Calculated properties

Formula & Symmetry & Theory & Result & observed \\
\hline
C$_4$H$_4$CuN$_3$O$_3$ & Pnma & r2SCAN+rVV10 & volume per atom 10.0 A^3/atom & volume 10.56 Å³/atom (293 K, diffraction) \\
AsF$_6$LiTl$_2$ & Fm$\bar{3}$m & r2SCAN meta-GGA & energy above the ground-state hull 89 meV atom⁻¹; atomisation energy per atom 3.61 eV per atom; ρ 6.82 g/cm³; SOC-corrected formation energy -2.184 eV per atom & - \\